{"formula": "orthorhombic Na₂S₃Si", "sg": "Cmc2₁", "xc": "r²SCAN+rVV10", "calculated band gap [eV]": 3.46}
{"formula": "Gd2CuAuPb2", "sg": "P3m1", "xc": "DFT-r2SCAN", "ΔEf [eV per atom]": -0.59}
{"formula": "cubic IIn", "sg": "Fm-3m", "xc": "DFT-r2SCAN", "ε∞ (r2SCAN)": 6.96, "measured": "IIn (Cmcm): electronic permittivity = 7.7"}
{"formula": "Y3Ni3Al3H", "sg": "P-6", "xc": "DFT-r2SCAN", "net magnetic moment μ [Bohr magnetons per atom]": 0.00}
{"formula": "NdYTe3", "sg": "Cmcm", "xc": "DFT-r2SCAN", "remark": "4f levels left out", "calculated band gap [eV]": 0.32}
{"formula": "orthorhombic Cu₄ThY₂", "sg": "Immm", "xc": "DFT-r2SCAN", "ΔEf [eV per atom]": -0.20}
{"formula": "Pt₃Sn on Re(0001) at 180 °C and +1.5% strain", "xc": "VASP (RPBE)", "minimum exchange energy with the second layer [eV]": 1.09, "atop M–CO stretch frequency [cm⁻¹]": 432, "T_des [K]": 212, "surface coverage of adsorbed CO [ML]": 0.00}
{"formula": "rhombohedral LaN", "sg": "R3m", "xc": "DFT-HSE06", "V/N [Å³/atom]": 18.6, "measured": "LaN (Fm-3m): volume = 18.62 Å³/atom (diffraction)"}
{"formula": "GaAlO3", "sg": "R3c", "xc": "DFT-r2SCAN", "theoretical density [g/cm^3]": 5.32, "energy above the convex hull of competing phases [meV per atom]": 14, "cohesion energy [eV per atom]": 5.67}
{"formula": "La2C2Cl", "sg": "C2/m", "xc": "r²SCAN+rVV10", "theoretical density [g/cm^3]": 5.52, "energy above the convex hull of competing phases [meV per atom]": 56, "cohesion energy [eV per atom]": 6.17, "total DOS at the Fermi energy [per eV per atom]": 0.46}
{"formula": "GaN: GaN with 1 Mg, 2 O and 1 H added, and 1 N removed, in charge state −2, structure cdf3bb", "xc": "Our DFT code (PBEsol)", "E − E_initial [eV]": -2.25}
{"formula": "Ti Σ7(21-30) grain boundary with Ni", "xc": "VASP (PBEsol)", "grain-boundary energy γGB [J/m²]": 0.162, "ΔE_seg [eV per solute]": -0.853, "weakest-bound solute segregation energy [eV]": -0.853, "dilation perpendicular to the boundary plane [Å]": 0.230}
{"formula": "⅔ H + ⅓ CN on the C face of 3C-SiC(111) at +0.8% strain", "xc": "DFT-PBEsol", "ΔE_graft [eV per site]": 0.0246}
{"formula": "orthorhombic CdO₄Se", "sg": "Cmcm", "xc": "DFT-r2SCAN", "net magnetic moment μ [Bohr magnetons per atom]": 0.00}
{"formula": "orthorhombic Ag₂CdGeS₄", "sg": "Pmn2₁", "xc": "DFT-r2SCAN", "theoretical density [g/cm^3]": 4.78, "energy above the convex hull of competing phases [meV per atom]": -10, "cohesion energy [eV per atom]": 3.26, "measured": "density = 4.8334 g/cm³ (orthorhombic, Pmn2_1, X-ray density)"}
{"formula": "Ba2NiO3", "sg": "Immm", "xc": "r²SCAN+U", "V/N [Å³/atom]": 16.5}